Calculated properties

When Al₃CuPtTi (Amm2, no. 38) is calculated with PBEsol, the lattice constant a is 3.896 Å, the lattice constant b is 3.687 Å and the lattice constant c is 11.99 Å.
When a (100)-oriented surface of Sr₂CuO₃ (distrontium copper trioxide) (Immm, no. 71) (5.3 Å thick film) is calculated with PBE, the surface energy is 1.5 J/m2.
When the (110) surface of zinc-blende ZnSe (F-43m) (10.1 Å film) is calculated with HSE06, the electron affinity is 3.6 eV. When it is measured, the electron affinity is 4.12 eV ((110) face, photoemission ionisation energy minus band gap).
We ran PBEsol on aluminum on the silicon site (Al_Si) in Si₄Ge₃C (P4̄3m, no. 215) (x_Al = 25%) and found that its density of states within about 0.4 eV of the Fermi level is 0.275 states/eV per atom.
When cuprite dicopper oxide is calculated with PBEsol, the volume is 13 Å³/atom. As measured, Cu2O (Pn-3m) has a volume of 12.97 Å³/atom (diffraction).
We ran PBEsol on a (010)-oriented surface of Ga₂NbScSb₂ (Amm2, no. 38) (3.9 Å thick film) (remark: doubtful) and found that its density of states within about 0.2 eV of the Fermi level is 1.033 states/eV per atom.
We ran PBE+D3(BJ) on ZnCdCl₄ (C2/m, no. 12) and found that its theoretical smallest direct gap is 3.837 eV.
We ran r2SCAN on boron on the nitrogen site (B_N) in rock salt hafnium mononitride (Fm3̄m, no. 225) (substitution level 1/16) (remark: doubtful) and found that its substitution energy is 1.5 eV.
We ran LDA on Sc₂S₂Se (I4̄m2, no. 119) and found that its volume is 23 Å³/atom.
We ran PBE on InAl₇P₆As₂ (C2, no. 5) and found that its mean distance from In to its 4 nearest neighbours is 2.552 Å and its mean distance from Al to its 4 nearest neighbours is 2.415 Å.
When Ag₂HfSc (P4/mmm, no. 123) is calculated with PET-OMat-S (machine-learned potential), the volume is 20 Å³/atom.
When neutral hydrogen in an interstitial position (Hᵢ) in rock salt lead(II) selenide (Fm3̄m, no. 225) (32 atoms per supercell, pure elements as reference) is calculated with PBEsol (remark: doubtful), the formation energy is 1.3 eV.
When antimony on the molybdenum site (Sb_Mo) (site 2 of 2) in MoWS₂Se₂ (Pm, no. 6) (substitution level 1/4) is calculated with r²SCAN+D3(BJ), the largest spin moment on one atom is 0.210 μB.
We ran PBEsol+D3 on Si substituting for Ga in InGaSeTe (P-6m2) (under -0.5% of biaxial strain in the (0001) plane (on the ordered crystal's own axes), 1 in 8) and found that its theoretical gap between filled and empty levels is 0.000 eV.
We ran PW91 on neutral hydrogen in an interstitial position (Hᵢ) in Pt (platinum) (27 atoms per supercell, pure elements as reference) (remark: doubtful: it includes the strain energy of another functional's geometry) and found that its formation energy is 0.8 eV.
When niobium on the titanium site (Nb_Ti) in OsTiP (P6̄2m, no. 189) (x_Nb = 16.7%) is calculated with PBE, the density of states within about 0.4 eV of the Fermi level is 0.582 states/eV per atom.